Simulation summary

[RPBE] TiGeO4 (P-421m), neutral germanium vacancy (V_Ge), 24-site supercell, all Δμ = 0 relative to the elemental phases (remark: doubtful: it includes the strain energy of another functional's geometry): formation energy = 9.89 eV
[r2SCAN+D3(BJ)] InSbSeTe2 (R3m), isolated sheet, 1 layer thick: theoretical minimum direct energy gap = 1.135 eV
[DFT (PBE)] Al6As5Sb (P3m1), tellurium-for-arsenic substitution (Te_As) (site 2 of 5), 1 in every 20 substituted: lattice parameter along the a axis = 4.136 angstrom, lattice parameter c = 20.19 angstrom, average bond length at the dopant site (4 nearest neighbors) = 2.729 angstrom, lattice volume change on a per-atom basis = 1.280 %
[SevenNet-0 (machine-learned potential)] PdMg3 (Pm-3m): V/N = 18.4 Å³/atom; vs expt.: PdMg3 (P63cm): volume = 19.39 Å³/atom (293 K, diffraction)
[DFT (r2SCAN)] Bi2V2O7Cl (P1), middle pair: lattice parameter along the a axis = 7.037 angstrom, b-axis length = 7.449 angstrom, lattice parameter c = 7.566 angstrom, closest separation of the Cl atom pair = 3.536 angstrom
[DFT (PBE)] BaSrCuO3 (C2/m), (100) surface, 13.0 Å film (remark: doubtful): E_vac − E_F = 1.98 eV
[DFT (PBE)] BaZrPI (R3m), (11-20) face, film thickness 8.1 Å: density of electronic states g(E) within roughly 0.2 eV on either side of the Fermi level = 0.634 states/eV per atom
[DFT (PBEsol)] ScGaN2 (R-3m), neutral N vacancy, 28-atom cell, from the pure elements: formation energy = 3.36 eV
[DFT (PBEsol)] W2MoSi6 (C2/m): V/N = 13.4 Å³/atom
[DFT (PBEsol)] BaCr2As2 (I4/mmm), (101) surface, 3.8 Å film (remark: not the ground state): average nearest-neighbor distance = 2.570 angstrom, slab thickness between the outermost nuclei = 2.488 angstrom, minimum interatomic distance = 2.411 angstrom
[DFT (PBE)] CoNi3Si8 (Pm-3m), neutral silicon vacancy (V_Si), 24-atom simulation cell: density of electronic states g(E) within roughly 0.4 eV on either side of the Fermi level = 0.281 states/eV per atom
[DFT (PBEsol)] rock-salt CaS, (001) face, film thickness 14.1 Å: surface energy σ = 0.49 J m-2
[DFT (PBEsol)] TaSnS4, isolated sheet: lattice parameter along the a axis = 3.484 angstrom, b-axis length = 6.444 angstrom, average nearest-neighbor distance = 2.480 angstrom, geometric thickness (center to center of the outermost atoms) = 2.883 angstrom, average distance from Ta to its 6 nearest neighbors = 2.466 angstrom
[HSE06@PBE] ordered GaSe0.5S0.5 (C2/m), isolated sheet, number of layers: 2: ionization potential = 6.09 eV
[DFT (PBEsol)] WFeCo2P2 (Pmn21), (100) face, film thickness 3.6 Å: net magnetization = 0.42 μ_B/atom
[DFT (PBE)] TaNb3O10 (Pm): enthalpy of formation = -2.67 eV atom⁻¹
[PBE+D4+SOC] AlSb (Cmcm), (100) surface, 8.2 Å film (remark: doubtful: it includes the strain energy of another functional's geometry): surface energy σ = 0.80 J m-2
[DFT (PBE)] ordered Mg0.5Cd0.5Te (P3m1): lattice parameter along the a axis = 4.644 angstrom, lattice parameter c = 7.575 angstrom
[SevenNet-l3i5 (machine-learned potential)] fcc Co, substitutional copper atom (Cu_Co), 1 in every 27 substituted: substitution energy = 0.38 eV
[DFT (PBEsol)] ordered GeS0.5Te0.5 (Cm), (010) face, film thickness 8.1 Å: EA = 4.07 eV
[PET-OMat-S (machine-learned potential)] Zr2IrPdNi4Si8 (Pm): enthalpy of formation = -0.50 eV atom⁻¹
[DFT-LDA] ordered SnS1.5Se0.5 (Cm), isolated sheet, number of layers: 2 (remark: doubtful): EA = 5.60 eV
[SCAN] Fe (Fm-3m), (111) face, film thickness 9.8 Å (remark: doubtful): E_vac − E_F = 5.30 eV; vs expt.: Fe (bcc, Im-3m): work function = 4.81 eV (single crystal, (111) face, photoemission)
[PET-OMAD-S (machine-learned potential)] GaVC2 (P63mc): softest optical mode frequency at q = 0 (negative if unstable) = 83.81 cm⁻¹